First-principles data

Within r²SCAN, Mg2SeS (space group R-3m) is found to have an incompressibility of 74 GPa.

ω-WB$_2$ was studied in r²SCAN, where its incompressibility equals 337 GPa. In the lab, it shows a bulk modulus of 349 GPa (powder, ultrasonic).

Co5Al4Si (space group P4/mmm) was studied in r²SCAN, where its incompressibility equals 201 GPa.

monoclinic PdBi$_2$ was studied in GGA-PBEsol, where its incompressibility equals 67 GPa.

Zn2SeS (space group P-4m2) was studied in GGA-PBEsol, where its incompressibility equals 72 GPa.

CuIn$_7$Ga$_8$Al$_{16}$O$_{48}$ (space group C2) was studied in r²SCAN, where its incompressibility equals 121 GPa.

Within r²SCAN, HfCuGa (space group P63mc) is found to have an incompressibility of 137 GPa.

Cr2P5O16 (space group P2/c) was studied in r²SCAN, where its incompressibility equals 47 GPa.

Within r²SCAN, NaCuTe$_2$ (space group P4/nmm) is found to have an incompressibility of 31 GPa.

La$_3$B$_6$C$_2$N (space group C2/m) was studied in r²SCAN, where its incompressibility equals 146 GPa.

BaPb(BO$_3$)$_2$ (space group R$\bar{3}$) was studied in r2SCAN+rVV10, where its incompressibility equals 100 GPa.

Within r2SCAN+rVV10, Th3GeTe2 (space group Fddd) is found to have an incompressibility of 83 GPa.

Within r²SCAN, HfTi$_3$Ru$_4$ (space group R$\bar{3}$m) is found to have an incompressibility of 223 GPa.

SrMg9Ag2 (space group I41/amd) was studied in r²SCAN, where its incompressibility equals 41 GPa.

Within r²SCAN, ScFeGa$_3$ (space group Pm$\bar{3}$m) is found to have an incompressibility of 95 GPa.

Within r²SCAN, W$_3$MoS$_8$ (space group P$\bar{6}$m2) is found to have an incompressibility of 43 GPa.